Computed values

Li2CuO2 (Immm) by r2SCAN+U+rVV10 -> average volume per atom 9.6 Å³ per atom [measured: volume = 9.62 Å³/atom (diffraction)]
Ba₅O₁₂Ti₃ (#129) by r2SCAN+rVV10 -> bulk modulus 110 GPa